We ran HSE06 on CaSnTe2 (calcium tin telluride) (P4/mmm) (remark: doubtful) and found that its calculated energy gap is 0.48 eV.
When Zn4NiAuGa2 intermetallic (P4/mmm) is calculated with MGGAC, the electronic DOS in a window of about ±0.2 eV centered on the Fermi energy is 0.343 states/eV per atom.
We ran HSE06 on Sc2SbS (R-3m) and found that its formation enthalpy is -1.53 eV per atom.
When Sc8Ru2ZnCd intermetallic (I4/mmm) is calculated with GGA-PBEsol, the formation enthalpy is -0.29 eV per atom.
When TaW4ZrN6 (P-6m2) (on the lattice of TaW4MoN6) is calculated with HSE06, the electronic DOS in a window of about ±0.4 eV centered on the Fermi energy is 0.321 states/eV per atom.
We ran GGA-PBEsol on Ag6Cu2Zn intermetallic (Fmmm) and found that its formation enthalpy is 0.02 eV per atom.
We ran GLLB-SC on 3R-AgInO2 and found that its calculated energy gap is 1.35 eV. In experiments on it, the band gap is 2.0 eV.
We ran r²SCAN on CoPdSe3 (cobalt palladium selenide) (R3c) and found that its density is 7.225 g/cc, its mean nearest-neighbour distance is 2.412 Å, its unit cell dimension a is 6.253 Å, its cell length c is 16.38 Å and its average Se-site bond length (4 nearest neighbors) is 2.474 Å.
When Co3CuAl2 intermetallic (P3m1) is calculated with MACE-MPA-0 (machine-learned potential), the lowest ω_opt(Γ) (< 0 if imaginary) is 67.68 cm^-1.
We ran r²SCAN on Mg2Cd6S5Se3 (P3m1) and found that its formation enthalpy is -0.97 eV per atom.
When Sc2PAlO6 (R3) is calculated with r²SCAN (remark: doubtful), the calculated energy gap is 3.06 eV.
When Ti2Nb2C3 (C2/m) is calculated with GAM (remark: doubtful: it includes the strain energy of another functional's geometry), the formation enthalpy is -0.24 eV per atom.
We ran rev-vdW-DF2 on NaNCO (Pm) and found that its absorption edge at α = 10 μm⁻¹ is 5.049 eV, its reflectance R at λ = 589 nm is 7.895 %, its refractive index n (λ = 589 nm) is 1.782, its absorption index k at 589 nm is 0.000, its refractive index n (λ = 193 nm) is 2.123 and its absorption index k at 193 nm is 1.702.
When Mg2HfZrN4 (magnesium hafnium zirconium nitride) (P2/m) is calculated with HSE06 (remark: doubtful), the electron band mass is 0.35 m₀.
We ran rVV10 on C4H10Cl2N10Zn (C2/c) (at 8 gigapascals) and found that its volume per atom is 8.7 Å^3/atom. In the lab, C4H10Cl2N10Zn (C2/c) at ambient pressure shows a volume of 11.06 Å³/atom (120 K, diffraction).
When BaSrScNbO6 (R3) is calculated with MACE-MPA-0 (machine-learned potential), the formation enthalpy is -3.22 eV per atom.